Calculated properties

compound & symmetry & case & method & remark & result & measured \\
\hline
tantalum iron silicide TaFe$_6$Si$_6$ & No. 65 & - & PET-OMat-S (machine-learned potential) & - & cell volume per atom 12.0 Å³/atom & - \\
barium titanium oxide BaTiO$_3$ & No. 38 & (001) in-plane biaxial strain of -1.6% & rigid-ion Morse (force field) & doubtful & cell volume per atom 12.5 Å³/atom & unstrained BaTiO3 (Amm2): volume 12.85 Å³/atom (diffraction) \\
cesium manganese nickel fluoride Cs$_3$Mn$_2$NiF$_9$ & No. 166 & - & PBE+U & - & cell length a 6.387 angstrom; lattice parameter c 23.34 angstrom & - \\
1T-TiSe2 & P-3m1 & -0.8% biaxial strain in the (0001) plane & rev-vdW-DF2 & - & ε$_⊥$ (normal to the (0001) plane) 0.510 % & - \\
manganese iron germanide MnFeGe & No. 194 & (0001) in-plane biaxial strain of -0.5% & LDA & - & net magnetization 0.84 Bohr magnetons per atom & - \\
indium palladium germanide In$_2$Pd$_3$Ge & No. 166 & - & SevenNet-0 (machine-learned potential) & - & C44 9.12 GPa; Voigt-Reuss-Hill Poisson ratio ν$_{VRH}$ 0.440; longitudinal wave speed c$_L$ in a polycrystal 3.832 km s⁻¹; polycrystalline shear wave velocity 1.257 km s⁻¹; Θ$_D$ (elastic) 163.1 K & - \\
lead titanium tin oxide Pb$_2$TiSnO$_6$ & No. 99 & uniaxial strain ε = -2.4% along [001] & LDA & - & cell length a 5.611 angstrom; lattice parameter c 4.013 angstrom; ρ 8.898 g/cm³; average nearest-neighbor distance ⟨d$_{NN}$⟩ 2.036 angstrom; smallest first-neighbour distance of titanium 1.775 angstrom; longest center-to-vertex distance in the Ti coordination polyhedron 1.951 angstrom & - \\
InGaAl2O6 & R3 & +1.6% biaxial strain in the (0001) plane, other dimensions held & PBE & - & theoretical bandgap energy 2.63 eV & - \\
TiMoCo4 & F-43m & - & PBE & - & cell volume per atom 12.1 Å³/atom & - \\
hafnium platinum silicide HfPtSi & No. 216 & - & MS2 & - & cell volume per atom 18.4 Å³/atom & HfPtSi (Pnma): volume 15.91 Å³/atom (diffraction) \\
ordered Cd$_{0.75}$Zn$_{0.25}$Se & No. 156 & - & PBEsol & - & cell length a 4.216 angstrom; lattice parameter c 13.90 angstrom; ρ 5.575 g/cm³; average nearest-neighbor distance ⟨d$_{NN}$⟩ 2.563 angstrom; smallest first-neighbour distance of zinc 2.447 angstrom; longest center-to-vertex distance in the Zn coordination polyhedron 2.530 angstrom & - \\
Pb$_6$S$_5$Se & No. 164 & +4.5% equibiaxial strain in (0001), other strain components zero & r2SCAN & - & reciprocal of the direction-averaged inverse hole effective mass 0.203 m0 & - \\
Zr4N4Cl3Br & - & sheet & HSE06 & doubtful & E$_{vac}$ − E$_{CBM}$ 4.21 eV & - \\
hafnium titanium selenide Hf$_2$TiSe$_6$ & No. 148 & uniaxial strain ε = +2.4% along [11$\bar{2}$0] & PBE+D3(BJ) & doubtful & density of states N(E) averaged over approximately E$_F$ ± 0.2 eV 0.125 states/eV per atom & - \\
HfGeO$_4$ & No. 113 & - & PBE & - & cell volume per atom 11.2 Å³/atom & HfGeO4 (I41/a): volume 10.34 Å³/atom (diffraction) \\
zirconium niobium nitride ZrNbN$_2$ & No. 187 & (0001) in-plane biaxial strain of +1% & PBEsol & without LO-TO splitting & top zone-centre optical mode 644 cm^-1 & - \\